Computed values

With PBE, we obtain for ordered Sn0.5Ge0.25Si0.25 [Pmm2] ((001) plane strained biaxially by -2%) (remark: without LO-TO splitting) a highest phonon wavenumber at q = 0 (without LO–TO splitting) of 339 cm⁻¹.
Calculations on Ga3BAs3Sb [Cm] with PET-OMat-S+D3(BJ) (machine-learned potential) (remark: without LO-TO splitting) yield a highest phonon wavenumber at q = 0 (without LO–TO splitting) of 547 cm⁻¹.
Calculations on Mg3P2 [P-3m1] with r2SCAN (remark: without LO-TO splitting) yield a highest phonon wavenumber at q = 0 (without LO–TO splitting) of 345 cm⁻¹.
With PBEsol, we obtain for Mg2CdZn3O6 [Cm] (remark: without LO-TO splitting) a highest phonon wavenumber at q = 0 (without LO–TO splitting) of 577 cm⁻¹.
Measurements on WS2 (P63/mmc) find a highest zone-centre phonon of 438 cm⁻¹ (at 300 K, by infrared reflectance, on a pressed pellet). With PBE+D3(BJ), we obtain for WS2 [P63/mmc] (+1.6% biaxial strain in the (0001) plane, other dimensions held) (remark: without LO-TO splitting) a highest phonon wavenumber at q = 0 (without LO–TO splitting) of 430 cm⁻¹.
As measured, unstrained C (diamond, Fd-3m) has a highest zone-centre phonon of 1332 cm⁻¹ (single crystal, Raman). With PBE+rVV10L, we obtain for carbon [R-3m] (+1% uniaxial strain parallel to [11-20]) (remark: without LO-TO splitting) a highest phonon wavenumber at q = 0 (without LO–TO splitting) of 1557 cm⁻¹.
With PBEsol, we obtain for cotunnite (lead dichloride) (remark: without LO-TO splitting) a highest phonon wavenumber at q = 0 (without LO–TO splitting) of 219 cm⁻¹.
With PW91, we obtain for CdPbSeTe [Pmm2] (remark: without LO-TO splitting) a highest phonon wavenumber at q = 0 (without LO–TO splitting) of 148 cm⁻¹.
Calculations on LaYAl2O6 [P4/mmm] with MACE-MPA-0 (machine-learned potential) (remark: without LO-TO splitting) yield a highest phonon wavenumber at q = 0 (without LO–TO splitting) of 739 cm⁻¹.
Calculations on lithium metagermanate [Cmc21] ((010) plane strained biaxially by +1%) with r2SCAN (remark: without LO-TO splitting) yield a highest phonon wavenumber at q = 0 (without LO–TO splitting) of 804 cm⁻¹.
Calculations on GaAlAsSb [Pmm2] (on the lattice of GaAlPSb) with PBEsol (remark: without LO-TO splitting) yield a highest phonon wavenumber at q = 0 (without LO–TO splitting) of 365 cm⁻¹.
Calculations on WMoN2 [Pmm2] (+0.75% uniaxial strain along [010]) with r2SCAN (remark: without LO-TO splitting) yield a highest phonon wavenumber at q = 0 (without LO–TO splitting) of 586 cm⁻¹.